DFT results

r²SCAN predicts that CaVO2H (P4/mmm) has a net spin moment of 0.00 Bohr magnetons per atom.
WC predicts that the Li-Mn-Au compound LiMnAu2 (Fm-3m, #225) (spins parallel) has a net spin moment of 1.07 Bohr magnetons per atom.
r²SCAN predicts that the Mn-Fe-Ni compound MnFe2Ni5 (Cmmm, #65) has a net spin moment of 1.63 Bohr magnetons per atom.
OFR2 gives Mn5Fe2Pt3 (P4/mmm) a net spin moment of 1.91 Bohr magnetons per atom.
optPBE-vdW predicts that Ti3V3C4 (titanium vanadium carbide) (P3m1, #156) has a net spin moment of 0.08 Bohr magnetons per atom.
LDA predicts that Mn3Pd5 (P4/mmm) (spins ferromagnetic) has a net spin moment of 1.66 Bohr magnetons per atom.
GGA-PBEsol gives CrNiSi (chromium nickel silicide) (Pnma, #62) (spins up-up-down-down) a net spin moment of 0.00 Bohr magnetons per atom.
Experiment gives UAsTe (I4/mmm) a saturation moment per atom of 0.43 μB (magnetization). optB86b-vdW predicts that UAsTe (P4/nmm, #129) has a net spin moment of 0.76 Bohr magnetons per atom.
GGA-PBEsol predicts that the Nb-Mn-Fe compound NbMn2Fe (P4/mmm, #123) (on the lattice of NbRu2Fe) (remark: doubtful) has a net spin moment of 1.28 Bohr magnetons per atom.
optB86b-vdW gives Sn2MnTe4 (tin manganese telluride) (C2/m, #12) (spins parallel) a net spin moment of 0.52 Bohr magnetons per atom.
LDA gives the Ir-Co compound Ir3Co4 (R3m, #160) (+2% uniaxial strain along [1-100]) a net spin moment of 0.88 Bohr magnetons per atom.
r²SCAN predicts that RhAgP2O8 (C2/m, #12) (remark: doubtful) has a net spin moment of 0.07 Bohr magnetons per atom.
GGA-PBEsol gives TiVAl (I4mm) (on the lattice of CoVAl) a net spin moment of 0.07 Bohr magnetons per atom.
GGA-PBEsol predicts that the Ru-Ni-Cu compound Ru5NiCu4 (P3m1, #156) has a net spin moment of 0.01 Bohr magnetons per atom.
r²SCAN gives the U-Ni-Zn-Sn compound U2NiZnSn2 (P-6m2, #187) a net spin moment of 1.04 Bohr magnetons per atom.
r²SCAN predicts that LaFeSnN (lanthanum iron tin nitride) (P4/nmm, #129) (spins alternating (100) planes) has a net spin moment of 0.00 Bohr magnetons per atom.